DFT (PBE) predicts that HfTa3C4 in Pmmm has an enthalpy of formation of -0.76 eV/atom.

DFT (PBE) gives Pb3S2Se in P3m1 an enthalpy of formation of -0.39 eV/atom.

SevenNet-0 (machine-learned potential) gives Fe2Co3Pt in Cmmm an enthalpy of formation of 0.01 eV/atom.

DFT-LDA gives KSbS2 in R-3m (remark: doubtful: it includes the strain energy of another functional's geometry) an enthalpy of formation of -0.80 eV/atom.

DFT-LDA predicts that PbSnO3 in P4mm (remark: doubtful: it includes the strain energy of another functional's geometry) has an enthalpy of formation of -1.69 eV/atom.

PET-MAD-S 1.6 (machine-learned potential) predicts that GaAlBAs3 in P3m1 has an enthalpy of formation of -0.18 eV/atom.

MACE-MPA-0 (machine-learned potential) gives Ba2NbTiO6 in P4/mmm an enthalpy of formation of -3.08 eV/atom.

SevenNet-l3i5 (machine-learned potential) predicts that PtNi3GeSi3 in Pm has an enthalpy of formation of -0.50 eV/atom.

SevenNet-0 (machine-learned potential) gives rhombohedral perovskite LaGaO3 an enthalpy of formation of -2.71 eV/atom.

DFT-LDA gives Al5GaN6 in P4/mmm an enthalpy of formation of -1.42 eV/atom.

DFT-LDA gives RbTiOSe in Pmm2 an enthalpy of formation of -1.75 eV/atom.

As measured, Li2S (Fm-3m) has a formation enthalpy of -441.4 kJ/mol (298 K). r2SCAN meta-GGA gives Li2S in Pn-3m an enthalpy of formation of -1.16 eV/atom.

DFT (PBEsol) gives MgSn2O5 in Cmcm an enthalpy of formation of -2.00 eV/atom.

r²SCAN+D3(BJ) gives MgCd2SnO4 in Amm2 an enthalpy of formation of -1.56 eV/atom.

SevenNet-l3i5 (machine-learned potential) predicts that Cs2AuO4 in I4/mmm has an enthalpy of formation of -0.40 eV/atom.

MS2 predicts that Ga2PAs in C2 (remark: doubtful: it includes the strain energy of another functional's geometry) has an enthalpy of formation of -0.37 eV/atom.